First-principles data

MgLiCuSnS4 (I-4, #82) | TPSSh (remark: doubtful: the cell isn't fully relaxed) | theoretical E_gap: 1.86 eV
Li-Sc-Pt-Sn compound LiScPtSn (F-43m, #216) | DFT (PBEsol) | theoretical E_gap: 0.84 eV
Y-Cu-Zn compound YCu4Zn2 (I4/mmm, #139), +2.25% (001) biaxial strain | HSE06 hybrid DFT | theoretical E_gap: 0.00 eV
Ca4LaB3O10 (Cm, #8), at a pressure of 2.5 GPa | GW (G0W0 from HSE06) | theoretical E_gap: 7.04 eV
V2ZrS5Te (P3m1, #156), constrained to the V2MoS5Te lattice | HSE06+D3(BJ) | theoretical E_gap: 0.00 eV
Ru4Zr3Ge (ruthenium zirconium germanide) (Im-3m, #229) | HSEsol | theoretical E_gap: 0.00 eV
CaTaIr (P4/nmm) | HSE06 hybrid DFT | theoretical E_gap: 0.00 eV
A15 trivanadium silicide (Pm-3n, #223), -0.8% strain applied along the [111] axis | AM05 | theoretical E_gap: 0.00 eV [experimental value: unstrained V3Si (Pm-3n): band gap = 0 eV (a metal, no gap)]
TiRh2In (Fm-3m) | HISS | theoretical E_gap: 0.00 eV
lanthanum yttriate (P3m1, #156), -2.25% (0001) biaxial strain | sX-LDA | theoretical E_gap: 5.38 eV
silver thioaluminate (P63/mmc, #194) | PBE0 | theoretical E_gap: 3.33 eV [experimental value: AgAlS2 (I-42d): band gap = 3.13 eV (single crystal, room-temperature gap)]
BiSbOS2 (Ima2, #46), constrained to the YBiOS2 lattice | DFT (PBEsol) | theoretical E_gap: 0.82 eV
Mn-Fe-Pd-Ga compound MnFePdGa (F-43m, #216) | BLYP | theoretical E_gap: 0.00 eV
Ca2RhNiGe2 (calcium rhodium nickel germanide) (P-4m2, #115) | HISS | theoretical E_gap: 0.00 eV
Cd4BeTe5 (R3m), +2% uniaxial strain along [0001], other dimensions held | HSE06 hybrid DFT | theoretical E_gap: 1.60 eV
Al3Ga2PAs4 (Imm2, #44), at a pressure of 0.5 GPa | HSE06 hybrid DFT | theoretical E_gap: 2.04 eV
Cd4Sn2SeTe5 (P3m1, #156) | HSE06 hybrid DFT | theoretical E_gap: 0.00 eV
orthorhombic LaInO3 (Pnma), -1.5% uniaxial strain along [100] | r2SCAN0 | theoretical E_gap: 5.65 eV
K3CdH5 (potassium cadmium hydride) (I4/mcm, #140) | HISS | theoretical E_gap: 5.03 eV
SrCdS2O8 (R-3, #148) | DFT (PBEsol) | theoretical E_gap: 4.47 eV
Sc2O2IBr (C2/m, #12) | r2SCANh | theoretical E_gap: 3.09 eV
ScSb2 (I4/mcm) | DFT (PBEsol) | theoretical E_gap: 0.00 eV
InGa2AlSb4 (indium gallium aluminum antimonide) (Amm2, #38), -3% (100) biaxial strain | B3LYP | theoretical E_gap: 1.01 eV
HZnOF (Pnma, #62), shear strain of +3% between the [100] and [010] directions | LAK | theoretical E_gap: 3.33 eV [experimental value: unstrained HZnOF (Pna21): optical gap = 3.25 eV (298 K, indirect transition assumed, UV-Vis Tauc plot)]
CuNiGe3O8 (Cm, #8) | DFT (PBEsol) | theoretical E_gap: 0.23 eV
InAl2B2N5 (Imm2) | HSE06 hybrid DFT | theoretical E_gap: 3.36 eV
Ba2IrZnO6 (Fm-3m), at 12 GPa | DFT (PBEsol) (remark: not the ground state) | theoretical E_gap: 0.00 eV
Fe3Ag3O4 (iron silver oxide) (R-3m, #166), constrained to the Ag3Au3O4 lattice | PBEsol+DMFT | theoretical E_gap: 0.00 eV
Y2O2Te (I4/mmm), +0.8% biaxial strain in the (110) plane | B3PW91 | theoretical E_gap: 2.14 eV
Cs4Au2PAs (Amm2) | HISS | theoretical E_gap: 1.53 eV
full-Heusler MnCo2Al, -0.8% (001) biaxial strain | r2SCAN-L | theoretical E_gap: 0.00 eV
K2Pd3Se4 (potassium palladium selenide) (Fmmm, #69) | HSE06 hybrid DFT | theoretical E_gap: 1.53 eV